KYCo2O6 in P4/mmm by MACE-MPA-0 (machine-learned potential) → volume 11 Å³/atom
M'-type yttrium orthotantalate, (100) in-plane biaxial strain of +3% by RPBE → calculated smallest direct gap 4.382 eV [measured: unstrained YTaO4 (C2/c): band gap 5.0 eV (transmittance)]